formula  symmetry  case  functional  volume [Å³ per atom]  lab value
wurtzite ZnS  -  -  LDA  19  volume = 19.81 Å³/atom (diffraction)
Al$_4$NPAs$_2$  #82  -  PBE+D4  18  -
KLiTa$_2$O$_6$  #65  -  rSCAN  12  -
wurtzite CdO  #186  -  MACE-MPA-0+D3(BJ) (machine-learned potential)  17  CdO (Fm-3m): volume = 12.95 Å³/atom (diffraction)
Ti$_4$Pt$_3$NiSi$_8$  #6  -  PBE  15  -
Ge  #206  -  GFN1-xTB (tight binding)  23  Ge (Fd-3m): volume = 22.64 Å³/atom (298 K, diffraction)
WGeSi  #63  uniaxial strain ε = +1.6% along [100]  SCAN  14  -
VMo$_2$N$_3$  #187  -  LDA  9  -
fluorite ThO$_2$  -  -  SevenNet-l3i5 (machine-learned potential)  15  volume = 14.57 Å³/atom (diffraction)
NiFe  Pm-3m  -  PET-OMat-S (machine-learned potential)  11  NiFe (P4/mmm): volume = 11.49 Å³/atom (diffraction)
1T-SnSe$_2$  -  -  PET-OMat-S+D3(BJ) (machine-learned potential)  26  volume = 25.73 Å³/atom (diffraction)
PtCdIn8  C222  -  SevenNet-l3i5 (machine-learned potential)  26  -
In8GeSiO16  P-1  -  MACE-MPA-0+D3(BJ) (machine-learned potential)  13  -
RuCuAl$_6$  #187  -  RPBE  16  -
ScZnAlO$_4$  #160  under biaxial strain of +1% in the (0001) plane  PET-OMAD-S (machine-learned potential)  11  -
wurtzite BN  -  uniaxial strain ε = +2% along [0001]  r2SCAN  6  unstrained BN (F-43m): volume = 5.91 Å³/atom (diffraction)
Ni$_2$W$_3$  #71  -  PET-OMat-S (machine-learned potential)  14  -
ZrNi$_4$As$_2$  #136  under biaxial strain of -2% in the (001) plane  PBEsol  13  -
ordered NiSi$_{0.25}$Ge$_{0.75}$  #8  uniaxial strain ε = -1.6% along [100]  PBEsol  13  -
marcasite-type RuAs2  Pnnm  -  PBE  17  volume = 16.61 Å³/atom (diffraction)
ordered TaAs$_{0.5}$P$_{0.5}$  #44  -  PET-OMAD-S (machine-learned potential)  16  -
BaSrZr$_2$O$_6$  #38  under biaxial strain of +1% in the (001) plane  PBEsol  15  -
Sr2NbInO6  Fm-3m  -  PET-OMat-S+D3(BJ) (machine-learned potential)  14  Sr2NbInO6 (P21/c): volume = 13.36 Å³/atom (diffraction)
Mg2FeGaO5  Ima2  -  PBE+U  11  -
alpha-quartz SiO$_2$  #154  under biaxial strain of -1% in the (0001) plane  PET-OMat-S (machine-learned potential)  13  unstrained SiO2 (P3221): volume = 12.56 Å³/atom (298 K, diffraction)
β-Cu$_2$HgI$_4$  #121  under biaxial strain of -1.2% in the (100) plane  r2SCAN  33  unstrained Cu2HgI4 (I-42m): volume = 32.45 Å³/atom (diffraction)
spinel Sn3N4  Fd-3m  at 9 GPa  r2SCAN  13  -
K$_2$BaMgP$_2$O$_8$  #164  -  r2SCAN  13  -
AlBSb$_2$  #12  -  vdW-DF-C09  23  -
Au$_3$Sb$_4$Sn$_2$  #164  -  PET-OMat-S (machine-learned potential)  27  -
SiGe3  P-4m2  +3.6% biaxial strain in the (001) plane  PBE  24  -
InAl$_2$As$_2$P  #156  -  LDA  23  -